First-principles data

Cr2O3 (R-3c), at 10 GPa by DFT (LDA) → largest spin moment on one atom 2.701 μB [expt.: Cr2O3 (R-3c) at ambient pressure: ordered moment 2.8 μB (for Cr, 4.2 K)]
HfZr3N4 (P-3m1), at 4 GPa by DFT-PBEsol → density of states within about 0.4 eV of the Fermi level 0.255 states/eV per atom
Mg-Zr compound MgZr3 (Pm-3m, no. 221) by EAM (force field) → bulk modulus 106 GPa
CdMg3O4 (P3m1), +3.6% shear strain between [0001] and [11-20] by DFT-PBE → mean electron effective mass 0.32 electron masses
14H-SiC (P3m1), +1.6% biaxial strain in the (0001) plane, other dimensions held by PBE0@PBE → theoretical band gap 3.3 eV [expt.: unstrained SiC (phase not stated): band gap 2.3 eV (298 K, one of two polymorphs)]
HfZrTi2O8 (I-4m2) by SCAN → theoretical band gap 4.1 eV
ordered GaSe0.5S0.5 (P63mc, no. 186) by PET-OMat-S+D3(BJ) (machine-learned potential) → lowest optical phonon at the zone centre (negative if imaginary) 19.82 cm⁻¹
Y-Nb compound YNb (Cm, no. 8) by LAK → formation energy 0.3 eV per atom
W3ReS8 (tungsten rhenium sulfide) (P-6m2, no. 187), under an applied pressure of 0.5 GPa by DFT-PBE → net magnetic moment 0.0 μB per atom
La2YAl3O9 (lanthanum yttrium aluminum oxide) (P-3m1, no. 164), -0.8% [11-20] uniaxial strain by DFT-PBE → energy relative to the unstrained cell 0.728 meV/atom, uniaxial stress, positive in tension -2.711 GPa
CuBr (copper bromide) (P63/mmc, no. 194) by GFN1-xTB (tight binding) → volume 23 Å³ per atom [expt.: CuBr (F-43m): volume 23.03 Å³/atom (diffraction)]
PtS2 (platinum sulfide), 2D sheet by DFT-PBE → electron affinity 4.6 eV
MgZnNBr (R3m, no. 160), under an applied pressure of 1 GPa by r²SCAN+D3(BJ) → mean electron effective mass 0.19 electron masses
tetrataenite (FeNi) by DFT-PBE → density of states within about 0.2 eV of the Fermi level 0.618 states/eV per atom, spin polarisation near the Fermi level -29.77 %, largest spin moment on one atom 2.531 μB [expt.: FeNi (alloy, Fm-3m): ordered moment 2.6 μB (for Fe, neutron diffuse scattering)]
ordered Zn0.5Hg0.5S (P-4m2, no. 115) by DFT-PBE → hole mass (harmonic mean over directions) 0.190 m_e
Rb6NiO4 (rubidium nickel oxide) (P63mc, no. 186) by PBE+U → volume 22 Å³ per atom
NaHSeO4 (P21/c, no. 14), with the lattice vectors of NaHSO4 by SCAN → theoretical smallest direct gap 4.393 eV
In2ClI (Amm2) by rVV10 → hole mass (harmonic mean over directions) 0.338 m_e
InB4AlSb6 (Cm, no. 8) by PET-OMAD-S (machine-learned potential) (remark: without LO-TO splitting) → highest zone-center phonon frequency 563 cm⁻¹
HfN (hafnium nitride) (P-6m2, no. 187) by DFT-PBE → density 13.30 g/cm³, mean distance to the nearest neighbour 2.301 Å, lattice constant a 3.093 Å, lattice constant c 2.901 Å, mean distance from the Hf site to its 6 nearest neighbours 2.301 Å [expt.: HfN (NaCl type, Fm-3m): density 13.936 g/cm³ (powder, 302 K, X-ray diffraction)]
Hf5NbN6 (hafnium niobium nitride) (P-3m1, no. 164) by MACE-MPA-0 (machine-learned potential) (remark: without LO-TO splitting) → highest zone-center phonon frequency 467 cm⁻¹
ordered Ta0.25Nb0.75W (Cmmm, no. 65), applied [001]–[010] shear of +2.25% by PET-OMat-S (machine-learned potential) → energy relative to the unstrained cell 2.286 meV/atom, shear stress 1.902 GPa
GaAlNP (P3m1, no. 156), (10-10) biaxial strain, ε = -2% by DFT-PBEsol → lowest optical phonon at the zone centre (negative if imaginary) 104.9 cm⁻¹
SrCaZr2O6 (strontium calcium zirconium oxide) (Imm2, no. 44) by DFT (LDA) → volume 13 Å³ per atom
ZrNbRu2Si2 (zirconium niobium ruthenium silicide) (Pm, no. 6), (010) biaxial strain, ε = +2% by TPSS → density of states within about 0.4 eV of the Fermi level 0.706 states/eV per atom
TiYAl2O6 (P-3m1), +4.5% shear strain between [1-100] and [0001] by WC → spin polarisation near the Fermi level 100 %, largest spin moment on one atom 0.911 μB
GeBi2Te4, 2D sheet, strained +3% along both in-plane axes by DFT (LDA) (remark: doubtful: the gap is so narrow that the bands may be crossed or inverted) → theoretical band gap 0.1 eV
perovskite CsCdF3, +1.2% [001] uniaxial strain by DFT-PBE → energy relative to the unstrained cell 0.595 meV/atom, uniaxial stress, positive in tension 0.799 GPa
PtSe2 (platinum selenide), 2D sheet by HSEsol → electron affinity 4.3 eV
CsCl-type MgPd (Pm-3m, no. 221), +3% [001] uniaxial strain, lateral dimensions fixed by DFT-PBEsol → lowest optical phonon at the zone centre (negative if imaginary) 233.1 cm⁻¹
MgBeO2 (magnesium beryllium oxide) (P3m1, no. 156), +1% [1-100] uniaxial strain by SevenNet-0 (machine-learned potential) → volume 10 Å³ per atom
Mg2ZrTiO6 (magnesium zirconium titanium oxide) (I4mm, no. 107) by DFT (r2SCAN) → theoretical band gap 3.5 eV